{"formula": "NiSi (100) surface", "sg": "Pmmn, No. 59", "case": "5.9 Å film", "expt.": "NiSi (Pnma): work function 4.7 eV", "xc": "vdW-DF-C09", "work function [eV]": 4.79}
{"formula": "eta2-AlCu", "xc": "PBEsol", "a-axis length [Å]": 11.95, "lattice parameter b [Å]": 4.058, "unit-cell edge length c [Å]": 6.829}
{"formula": "PtNi2", "case": "slab model of the (001) surface, about 12 Å thick ({110} on the underlying cubic axes), with Pd for the outermost Ni", "xc": "PBEsol", "DOS within ~0.2 eV of EF [states/eV per atom]": 1.548, "DOS spin polarization near EF [%]": -47.59, "largest on-site spin moment [μ_B]": 0.745}
{"formula": "B2NAs", "sg": "C2/m", "case": "(010) surface, 3.9 Å film", "xc": "r2SCAN", "remark": "doubtful: it includes the strain energy of another functional's geometry", "surface energy [J m-2]": 1.24}
{"formula": "Pb2ZrTiO6", "sg": "I4/m, No. 87", "xc": "PBEsol", "remark": "doubtful: it includes the strain energy of another functional's geometry", "ΔHf [eV per atom]": -2.43}
{"formula": "Ru", "sg": "Fm-3m, No. 225", "case": "Rh substitutional (RhRu), 1 in 27", "xc": "LAK", "DOS within ~0.4 eV of EF [states/eV per atom]": 1.086}
{"formula": "AlInGa2O6", "sg": "R3, No. 146", "xc": "SevenNet-0+D3(BJ) (machine-learned potential)", "GH [GPa]": 80.09, "isotropic Young's modulus in the Voigt–Reuss–Hill (VRH) scheme [GPa]": 211.0, "highest Gamma-point phonon wavenumber of the calculated cell [cm⁻¹]": 660.9, "ν_VRH": 0.317, "aggregate compressional wave velocity VP [km/s]": 6.986, "polycrystalline shear wave velocity [km/s]": 3.614}
{"formula": "LiCaMg3B3N6", "sg": "R-3m", "xc": "LDA", "remark": "doubtful: it includes the strain energy of another functional's geometry", "enthalpy of mixing ΔH_mix from the Im-3m end members LiCa4B3N6 and LiMg4B3N6 [meV per atom]": -33.27}
{"formula": "Li4RhH4 (001) surface", "sg": "I4/m, No. 87", "case": "4.1 Å film", "xc": "PBE+rVV10L", "DOS within ~0.2 eV of EF [states/eV per atom]": 0.241}
{"formula": "Zn2Sn3O8", "sg": "P63mc", "xc": "PBEsol", "calculated largest energy gap near the Fermi level [eV]": 1.347, "calculated electronic gap between occupied and empty levels [eV]": 1.347}
{"formula": "zinc blende SnC (110) surface", "case": "9.0 Å film, hydrogen-capped", "xc": "MS2", "valence band maximum below the vacuum level [eV]": 4.66}
{"formula": "TiCuAl4", "sg": "I-4m2, No. 119", "xc": "PBE", "a-axis length [Å]": 3.913, "unit-cell edge length c [Å]": 23.68}
{"formula": "θ-Al2O3 (100) surface", "sg": "C2/m, No. 12", "case": "17.4 Å film", "expt.": "Al2O3 (phase not stated): mean surface energy 0.905 J/m² (polycrystal)", "xc": "WC", "remark": "doubtful: it includes the strain energy of another functional's geometry", "surface energy [J m-2]": 0.99}
{"formula": "Al2PAs", "sg": "R3m", "case": "(11-20) surface, 15.8 Å film", "xc": "r2SCAN", "valence band maximum below the vacuum level [eV]": 5.76}
{"formula": "NaYS2 (11-20) surface", "sg": "R-3m, No. 166", "case": "6.0 Å film", "expt.": "NaYS2 (R-3m): band gap 4.01 eV (doped, band edge in photoluminescence excitation)", "xc": "PBE0@PBE", "calculated band gap [eV]": 3.64}
{"formula": "InAlAsP (11-20) surface", "sg": "P3m1, No. 156", "case": "4.1 Å film", "xc": "PBEsol", "CBM depth below vacuum [eV]": 3.54}
{"formula": "Be3Ti", "sg": "C2/m", "case": "neutral Be vacancy (site 2 of 3), 36-atom cell", "xc": "PBEsol", "DOS within ~0.4 eV of EF [states/eV per atom]": 0.556, "DOS spin polarization near EF [%]": -3.59, "total magnetic moment per cell [μ_B]": 5.437, "largest on-site spin moment [μ_B]": 0.583}
{"formula": "Na3LiBrCl3", "sg": "R3m, No. 160", "xc": "PBEsol", "remark": "doubtful: it includes the strain energy of another functional's geometry", "enthalpy of mixing ΔH_mix from the P-43m end members Na3LiBr4 and Na3LiCl4 [meV per atom]": 2.028}
{"formula": "rhombohedral BiFeO3", "sg": "R3c", "case": "Ti substituting for Fe, 1 in 6", "xc": "PBE", "remark": "doubtful: the moment doesn't fit the electron count, so bands are partly filled on this k-mesh", "total magnetic moment per cell [μ_B]": 4.309, "largest on-site spin moment [μ_B]": 3.695}
{"formula": "Sb4S3Te3 (010) surface", "sg": "Cm, No. 8", "case": "6.1 Å film", "xc": "PBEsol", "average distance from each atom to its closest neighbor [Å]": 2.598, "z_max − z_min of the slab's atomic positions [Å]": 6.138, "min. internuclear distance [Å]": 2.345}
{"formula": "diamond cubic Si (110) surface", "case": "7.7 Å film, hydrogen-capped", "xc": "rSCAN", "excess energy per unit surface area vs. the bulk and free H2 molecules [J m-2]": 0.115}
{"formula": "TiMoSi4", "sg": "P2/c, No. 13", "case": "neutral Mo vacancy defect (VMo), 24-atom cell", "xc": "LDA", "DOS within ~0.4 eV of EF [states/eV per atom]": 0.368}
{"formula": "GeBi2Te4", "sg": "R-3m", "case": "Ga substituting for Ge, 1 in 4", "xc": "LDA", "substitution energy [eV]": -0.15}
{"formula": "M'-type LuTaO4 (010) surface", "case": "5.4 Å film", "xc": "r2SCAN", "CBM depth below vacuum [eV]": 2.91}